Simulation summary

We ran PBE on delta-MoN [P6_3mc, No. 186] (under 10 GPa) and found that its volume is 10 Å³ per atom. As measured, MoN (P63mc) at ambient pressure has a volume of 10.01 Å³/atom (diffraction). We ran PBE on a sheet of HfZrS4 and found that its hole mass (harmonic mean over directions) is 0.249 m_e. When trigonal ordered SnS0.6Se1.4 [P3m1, No. 156] is calculated with rev-vdW-DF2, the calculated band gap is 0.5 eV. We ran HSE06 on a sheet of MnBi2Te4 (-0.8% biaxial strain in its plane) and found that its electron affinity is 3.7 eV. We ran r2SCAN on KScSn2O6 [Amm2] (at 16 GPa) and found that its longest distance from Sc to its first shell of neighbours is 2.219 Å and its change in volume is -8.764 %. We ran r2SCAN on trigonal MgIn2HfO6 [P-3m1, No. 164] (+1.5% strain applied along the [11-20] axis) and found that its volume is 13 Å³ per atom. When InGaN2 [P3m1] (+1.5% biaxial strain in the (0001) plane) is calculated with LDA, the energy relative to the unstrained cell is 5.435 meV/atom and the mean in-plane stress, positive in tension is 4.530 GPa. When rhombohedral Li2Co3F8 [R-3m, No. 166] is calculated with rev-vdW-DF2, the volume is 12 Å³ per atom. We ran LDA on monoclinic Sc4InGaN6 [C2/m, No. 12] and found that its mean electron effective mass is 0.41 electron masses. When chalcopyrite AgInS2 [I-42d, No. 122] ((110) in-plane biaxial strain of +3%) is calculated with PBEsol, the volume is 24 Å³ per atom. In experiments on unstrained AgInS2 (I-42d), the volume is 24.16 Å³/atom (diffraction). When hexagonal AuAlS2 [P6_3/mmc, No. 194] is calculated with PBE, the elastic constant C13 is 48.02 GPa, the elastic constant C33 is 314.0 GPa, the elastic constant C44 is 14.17 GPa, the Poisson's ratio (Hill average) is 0.323, the longitudinal speed of sound in a polycrystal is 4.457 km/s and the transverse speed of sound in a polycrystal is 2.278 km/s. We ran PET-OMAD-S (machine-learned potential) on SiC [P63/mmc] and found that its formation energy is 0.5 eV per atom. Experimentally, SiC (phase not stated) has a formation enthalpy of -65.3 kJ/mol (298 K). We ran PBE+D3(BJ) on monoclinic LuNbSe6 [Pm, No. 6] and found that its shortest distance from Se to its first shell of neighbours is 2.406 Å and its longest distance from Se to its first shell of neighbours is 2.874 Å. When tetragonal LaCuOSe [P4/nmm, No. 129] (at the lattice parameters of LaCuOS) is calculated with HSE06, the calculated band gap is 2.6 eV. When unstrained LaCuOSe (ZrCuSiAs type, P4/nmm) is measured, the band gap is 2.8 eV. We ran r2SCAN on monoclinic Hg2CrO3 [C2/c, No. 15] and found that its largest spin moment on one atom is 2.780 μB. When anatase TiO2 (shear strain of +4.5% between the [100] and [001] directions) is calculated with rigid-ion Morse (force field), the energy relative to the unstrained cell is 5.386 meV/atom and the shear stress is 3.382 GPa. When tetragonal MnFeGa2 [P4/mmm, No. 123] is calculated with PET-OMat-S (machine-learned potential) (remark: without LO-TO splitting), the highest zone-center phonon frequency is 258 cm⁻¹. When tetragonal ordered Si0.5Ge0.5 [I-4m2, No. 119] is calculated with PBEsol, the formation energy is 0.2 eV per atom. We ran PET-OMat-S+D3(BJ) (machine-learned potential) on HfZrSe4 [P-3m1] (+2.25% biaxial strain in the (0001) plane) and found that its lowest optical phonon at the zone centre (negative if imaginary) is 27.90 cm⁻¹. When fluorite-type LuH2 [Fm-3m, No. 225] ((111) in-plane biaxial strain of -1%) is calculated with CHGNet 0.3.0 (machine-learned potential), the energy relative to the unstrained cell is 0.701 meV/atom and the mean in-plane stress, positive in tension is -0.992 GPa. We ran PBE0@PBE on monoclinic Li4ZrCO6 [C2, No. 5] (under 16 GPa) and found that its calculated smallest direct gap is 7.118 eV. We ran AM05 on Y2OTe2 [P-6m2] and found that its calculated band gap is 0.4 eV. When hexagonal ordered W0.5Mo0.5NBr [P-6m2, No. 187] is calculated with LDA, the density of states within about 0.2 eV of the Fermi level is 0.681 states/eV per atom. We ran PBEsol on orthorhombic TiTaCo3Al3 [Pmm2, No. 25] (under 4.5 GPa) and found that its lattice constant a is 3.592 Å, its lattice constant b is 3.770 Å, its lattice constant c is 7.635 Å, its density is 7.815 g/cm³, its mean distance to the nearest neighbour is 2.538 Å and its shortest distance from Ta to its first shell of neighbours is 2.613 Å.